Computed values

Crystal & Space group & Case & Theory & Result & experimental value \\
\hline
LaPd2Ge2 & I4/mmm & on the lattice of LaNi2Ge2 & r2SCAN & mean nearest-neighbour (NN) spacing 2.567 Å; mean distance between the palladium site and the 4 closest atoms 2.456 Å & - \\
hexagonal LaAs & P6$_3$/mmc & initialized in the NiAs-type phase & RPBE & bulk elastic modulus 57 GPa & LaAs (Fm-3m): bulk modulus 92 GPa \\
cubic ZrN & - & uniaxial strain ε = -2.4% along [110] & SevenNet-l3i5 (machine-learned potential) & lowest optical phonon frequency at Γ (imaginary shown as negative) 452.4 cm-1 & - \\
trigonal ordered Cd$_{0.5}$Hg$_{0.5}$S & P3m1 & biaxially strained by -3.6% in the (10$\bar{1}$0) plane, cell otherwise fixed & PBEsol & E(ε) − E(0) 30.28 meV atom⁻¹; mean in-plane normal stress in the tension-positive convention -5.542 GPa & - \\
monoclinic KTlCoO$_2$ & C2/c & - & r2SCAN & max. atomic spin moment m$_s$ 2.540 μ_B & - \\
Cs2ZrF4I2 & P4/mmm & - & RPBE & DOS at E$_F$ 0.519 states/eV per atom & - \\
orthorhombic tridymite (SiO$_2$) & C222$_1$ & - & PET-OMAD-S (machine-learned potential) & average volume per atom 15.3 A^3/atom & volume 15.08 Å³/atom (diffraction) \\
Cu3Au-type TaIr$_3$ & - & - & PBEsol & electronic density of states near the Fermi level (within about 0.2 eV) 0.368 states/eV per atom; average Fermi velocity 5.990 10⁵ m/s & - \\